Simulation summary

According to HISS, A15 Nb$_3$Au has a calculated E$_g$ of 0.00 eV. Experimentally, it has a band gap of 0 eV (a metal, no gap).
At the GW (G0W0@PBE) level, Cs$_2$Au$_2$ZnHgTe$_4$ [C222] shows a calculated E$_g$ of 1.81 eV.
At the HSEsol level, LuZr3N4 [Pm-3m] shows a calculated E$_g$ of 0.00 eV.
At the r2SCAN+SOC level, Hf2PbC [P63/mmc] shows a calculated E$_g$ of 0.00 eV.
According to HSE, TaNb$_3$Mo$_4$ [Pmmm] (+1.6% uniaxial strain along [010], other dimensions held) has a calculated E$_g$ of 0.00 eV.
At the GGA-PBEsol level, zincblende SiGe (+1.5% shear strain between [001] and [110]) shows a calculated E$_g$ of 0.39 eV. Measurements on Si0.5Ge0.5 (alloy, amorphous) find an optical gap of 1.45 eV (film, hydrogenated a-Si,Ge:H, about 50 at.% Ge, glow discharge, Tauc plot).
According to optPBE-vdW, Hf2Zr2Se3S2Te3 [Pm] has a calculated E$_g$ of 0.00 eV.
At the r2SCAN+rVV10 level, TiAg$_5$ [P4/mmm] (on the lattice of HfAg5) shows a calculated E$_g$ of 0.00 eV.